hexagonal CaGaC₃ [P6/mmm, hexagonal] | r2SCAN | volume 13.9 Å³ per atom
Cs2WOF6 [Cm] | HSE06 | volume 20.2 Å³ per atom
orthorhombic BaB₂Se₆ [Cmce, orthorhombic] | r2SCAN+rVV10 | volume 24.8 Å³ per atom; vs observed: volume 24.85 Å³/atom (diffraction)
cubic Ba₂AuP [Fm3̄m, cubic] | r2SCAN+rVV10 | volume 29.9 Å³ per atom
orthorhombic RbKMgCl₄ [Pnma, orthorhombic] | r2SCAN | volume 36.0 Å³ per atom
orthorhombic Hf₄Sb₃Te₅ [Pmm2, orthorhombic] | r2SCAN | volume 25.8 Å³ per atom
TbCu2Ge2 [I4/mmm] | r2SCAN | volume 16.7 Å³ per atom
tetragonal KMgSb [P4/nmm, tetragonal] | r2SCAN+rVV10 | volume 31.4 Å³ per atom; vs observed: volume 31.65 Å³/atom (diffraction)
rhombohedral CsIO₃ (caesium iodate) [R3m, rhombohedral] | r2SCAN+rVV10 | volume 19.7 Å³ per atom; vs observed: volume 20.37 Å³/atom (296 K, diffraction)
hexagonal Ca₂SnO₄ (dicalcium stannate) [P6̄2m, hexagonal] | r2SCAN | volume 12.7 Å³ per atom; vs observed: Ca2SnO4 (Pbam): volume 13.02 Å³/atom (diffraction)
hexagonal FePdSi [P6̄2m, hexagonal] | r2SCAN | volume 13.0 Å³ per atom
LaPt3Se4 [Pm-3n] | r2SCAN | volume 21.9 Å³ per atom
hexagonal Sc₄Si₇ [P6̄m2, hexagonal] | r2SCAN | volume 16.9 Å³ per atom
orthorhombic HfTa₂Sb [Cmcm, orthorhombic], without spin polarization | r2SCAN | volume 19.9 Å³ per atom
Cs2Ba3O [Pmmn] | r2SCAN | volume 73.4 Å³ per atom
cubic SrVO3 [Pm-3m] | PBEsol | volume 11.1 Å³ per atom; vs observed: volume 11.32 Å³/atom (diffraction)
monoclinic Ga₄GeTe₄ [Cc, monoclinic] | r2SCANh | volume 29.3 Å³ per atom
monoclinic CuPd₄O₅ [C2/c, monoclinic] | r2SCAN+U | volume 12.2 Å³ per atom
mullite-type Bi₂Fe₄O₉ | r2SCAN+U | volume 13.7 Å³ per atom; vs observed: volume 13.34 Å³/atom (diffraction)
orthorhombic ZnPbP₈ [Cmcm, orthorhombic] | r2SCAN | volume 26.7 Å³ per atom
hexagonal TiOs₃B₈ [P6₃/mmc, hexagonal] | r2SCAN | volume 9.0 Å³ per atom
rhombohedral BeBPS [R3m, rhombohedral] | HSE06 | volume 12.9 Å³ per atom
LiZr2Rh2CuSn2 [R3m] | r2SCAN+rVV10 | volume 16.6 Å³ per atom
D03 copper(I) antimonide | r2SCAN | volume 14.7 Å³ per atom